Computed values

Within HSE06, as a correction to r2SCAN+U+rVV10, the (100) surface of tetragonal strontium nickel molybdate (Sr2NiMoO6) (I4/m) (remark: about 0.7 eV less on a face of like energy) is found to have a HSE06-calculated ionization energy (IE) of 6.92 eV and an electron affinity χ calculated with HSE06 of 3.51 eV.
Within the study of a defect (r2SCAN+rVV10, against HSE06's band edges), substitutional vanadium on the Sc site in cubic Sc2GeSe4 (Fd-3m) is found to have a defect formation energy at mid-gap under the most favorable growth conditions of -0.11 eV.
Within r²SCAN, tetragonal NaInTe2 (I4/mcm) is found to have an atomic volume of 31.8 A^3/atom. Measurements on it find a volume of 31.53 Å³/atom (diffraction).
tetragonal SrMo2O4 (I4_1/amd) was studied in r2SCAN+U, where its density ρ equals 5.64 g/cm³ and its E_compound − E_competing phases equals 46 meV/atom.
Within r²SCAN, tetragonal La2In3Sn3 (P4mm) is found to have a net magnetic moment μ of 0.00 μB/atom.
CdIn2Se4 (P-42m) was studied in r2SCAN+rVV10, where its density ρ equals 5.45 g/cm³, its E_compound − E_competing phases equals -22 meV/atom and its cohesive energy of the solid equals 3.19 eV atom⁻¹. In experiments on CdIn2Se4 (P-42m), the density is 5.54 g/cm³ (direct experimental density, not x-ray).
Within HSE, orthorhombic Ba2CdTe3 (Pnma) is found to have a calculated minimum vertical gap between the valence and conduction bands of 2.16 eV and a calculated band gap with SOC of 1.90 eV.
trigonal RbK2TbV2O8 (P-3m1) was studied in r²SCAN (remark: 4f moments left out), where its net magnetic moment μ equals 0.00 μB/atom.
Within r2SCAN+rVV10, averaged at 300 K, orthorhombic calcium scandium oxide (CaSc2O4) (Pnma) is found to have an avg. mh* of 2.20 mₑ.
Within HSE, orthorhombic HfSe5 (Cmcm) is found to have a heat of formation of -0.75 eV atom⁻¹.
Within r²SCAN, delafossite copper scandium oxide (R-3m) is found to have a density ρ of 4.59 g/cm³, an E_compound − E_competing phases of 13 meV/atom and a cohesive energy of the solid of 5.98 eV atom⁻¹.
α-sodium vanadium trioxide was studied in HSE, where its calculated energy band gap equals 5.02 eV. Experiment gives it a band gap of 3.1 eV (powder, 295 K, diffuse reflectance).
Zr5CuSb3 (P63/mcm) was studied in r²SCAN, where its elongation of the Wulff shape equals 1.14, its degree of flatness of the equilibrium particle shape equals 1, its percentage of total facet area from the dominant form in the equilibrium morphology equals 56 %, its weighted surface energy of the Wulff shape equals 1.34 J m⁻², its 5 nm particle formation energy equals -0.551 eV atom⁻¹ and its Wulff crystal sphericity equals 0.93.
monoclinic Rb2Zr3Te6 (C2/m) was studied in r²SCAN, where its atomic volume equals 35.4 A^3/atom.
Interstitial C in HfAs2 (Pnma) was studied in r²SCAN, where its binding energy of a single interstitial C atom equals -3.57 eV, its relaxation volume Ω_rel of an interstitial carbon atom equals 12.5 Å^3 and its change in total magnetization of the cell upon insertion of one C atom equals 0.00 μB.
Within r²SCAN, tetragonal Ti8NiCu3 (P4/mmm) is found to have a G of 58 GPa and a Young modulus of 153 GPa.
hexagonal NiNb3S6 (P6_322) was studied in r²SCAN, where its atomic volume equals 17.4 A^3/atom. Experimentally, NiNb3S6 (P6322) has a volume of 17.12 Å³/atom (diffraction).
A neutral V_Sb center in orthorhombic ScSbS3 (Pnma) (Sb-rich limit) was studied in r2SCAN+rVV10, where its E_form equals 2.91 eV.
TlCdBr3 (Pnma) was studied in r²SCAN, where its atomic volume equals 30.6 A^3/atom. As measured, it has a volume of 29.86 Å³/atom (diffraction).
ZnSc2S4 (Fd-3m) was studied in r2SCAN+rVV10, where its G equals 37 GPa and its Young modulus equals 96 GPa.
fluorite zirconium(IV) oxide was studied in a fit to the RPA's screening (on r2SCAN's bands), where its inverse screening length equals 1.50 Å⁻¹.
The (01-15) surface of rhombohedral bismuth diselenide (BiSe2) (R-3m) was studied in r2SCAN+D4, where its surface energy equals 0.14 J m⁻².
BaGdCl5 (C2/c) was studied in r²SCAN, where its atomic volume equals 26.2 A^3/atom.
The (110) surface of fcc Ir (Fm-3m) was studied in r²SCAN, where its WF equals 5.16 eV. When the (110) surface of Ir (Fm-3m) is measured, the work function is 5.42 eV (single crystal, (110) face, recommended value from a review of measurements).